TaZrTi2O8 (P422); LAK; volume per atom: 10.6 Å³/atom
ScTi2FeO6 (R3, No. 146); r²SCAN; volume per atom: 10.7 Å³/atom
Mn3Pt4Ni4 (Immm, No. 71), ε_biax = -2.25% in the (001) plane; SevenNet-l3i5 (machine-learned potential) (remark: not the ground state; doubtful: it relaxed to a cell whose proportions differ from the given one's by over 8%); volume per atom: 13.1 Å³/atom
La2PdMgSb2O2 (P-4m2); GGA-PBEsol; volume per atom: 21.1 Å³/atom
CaLaIrZn (Amm2, No. 38); GGA-PBEsol; volume per atom: 23.7 Å³/atom
Mo10B4AsP (I422, No. 97), -2% strain applied along the [100] axis; r2SCAN+D3(BJ); volume per atom: 12.3 Å³/atom
PbCdF4 (P4/mmm, No. 123), P = 5 GPa; GGA-PBEsol; volume per atom: 14.1 Å³/atom
Sc4Ni6SiGe (P-3m1, No. 164), +1.6% strain applied along the [11-20] axis; MACE-MPA-0 (machine-learned potential); volume per atom: 14.2 Å³/atom
Lu4AsTe3 (Cmmm, No. 65), P = 1.5 GPa; r²SCAN; volume per atom: 25.9 Å³/atom
Ti5ZnTl2 (I4/mmm, No. 139); r²SCAN; volume per atom: 18.0 Å³/atom
Rh3Ni3Ru2Al8 (P4/mmm, No. 123), 83% unlike-species pairs, P4/mmm ordering; r²SCAN; volume per atom: 12.7 Å³/atom
Li2WF6 (P312); GGA-PBEsol; volume per atom: 11.1 Å³/atom
Pt3Ni4 (C2/m, No. 12); PET-OMat-S (machine-learned potential); volume per atom: 13.0 Å³/atom
Mg5SnS4Te2 (P3m1, No. 156); MS0; volume per atom: 27.9 Å³/atom
Fe4S5 (Cmcm); GGA-PBEsol; volume per atom: 12.9 Å³/atom
cinnabar-type mercury(II) selenide; rev-vdW-DF2; volume per atom: 26.5 Å³/atom; vs measured: HgSe (F-43m): volume = 27.98 Å³/atom (diffraction)